Within r2SCAN+rVV10, Ba5BiI5 in C2/m is found to have a formation energy of -1.71 eV/atom.
Within r2SCAN+rVV10, Li<sub>2</sub>SrO<sub>2</sub> (lithium strontium oxide) in P-3m1 is found to have a bulk modulus of 86 GPa.
Within DFT-r2SCAN, Ba<sub>2</sub>LaYPd<sub>4</sub> intermetallic in Pm is found to have an elongation of the equilibrium shape of 1.07, a flatness of the equilibrium shape of 1.31, a share of the equilibrium shape on its main form of face of 25 %, a mean surface energy of the equilibrium shape of 0.69 J/m², a formation energy of a 5 nm particle of -0.556 eV per atom and a sphericity of the equilibrium shape of 0.92.
SrAg<sub>2</sub>GeS<sub>4</sub> in Ama2 was studied in HSE06+D3, where its computed band gap equals 2.10 eV. In experiments on SrAg2GeS4 (tetragonal), the band gap is 1.73 eV.
ThTeS in Pnma was studied in DFT-r2SCAN, where its formation energy equals -1.95 eV/atom.
Mg<sub>3</sub>Sc<sub>2</sub>Hf<sub>3</sub>O<sub>3</sub>N<sub>5</sub> in P4/mmm was studied in DFT-r2SCAN, where its volume equals 10.9 Å³/atom.
Ni2TiRe2TeO14 in P-31c was studied in r2SCAN+U+rVV10, where its formation energy equals -1.77 eV/atom.
HgCd7Te8 in F-43m was studied in HSE06+D3, where its formation energy equals -0.43 eV/atom.
Within DFT-r2SCAN, AgMg<sub>8</sub>Cd<sub>7</sub>Te<sub>16</sub> (silver magnesium cadmium telluride) in P1 is found to have a bulk modulus of 38 GPa.
Within DFT-r2SCAN, the (211) surface of Dy2Hf2O7 in Fd-3m is found to have a surface energy of 1.88 J/m2.
Within r2SCAN+rVV10, CaAgMg2GaTe5 in C2221 is found to have a formation energy of -0.81 eV/atom.
Within r2SCAN+rVV10, Cs2KIn4B4N4 in P-6m2 is found to have a mean surface energy of the equilibrium shape of 0.25 J/m², a share of the equilibrium shape on its main form of face of 83 %, a flatness of the equilibrium shape of 9, an elongation of the equilibrium shape of 1 and a sphericity of the equilibrium shape of 0.47.
Fe2RhPd in P4mm was studied in DFT-r2SCAN (remark: the magnetic order is undecided), where its largest atomic moment equals 3.21 μB, its magnetisation equals 1.60 T, its size of the spin polarisation at Fermi level equals 4 % and its lead of parallel spins over the best other order equals 1 meV per magnetic atom.
BiSb<sub>3</sub>Te<sub>6</sub> in R3m was studied in DFT-HSE06, where its computed band gap equals 0.54 eV. Experiment gives BiSb3Te6 (alloy, R-3m) a band gap of 0.17 eV (FTIR absorption edge).
Within DFT-r2SCAN, ThMnNi<sub>4</sub> intermetallic in Cmmm is found to have a magnetic moment of 0.77 μB/atom.
K<sub>3</sub>BaSrBi<sub>3</sub>S<sub>8</sub> in R-3m was studied in DD-RSH-CAM with spin-orbit coupling, where its computed band gap equals 2.24 eV.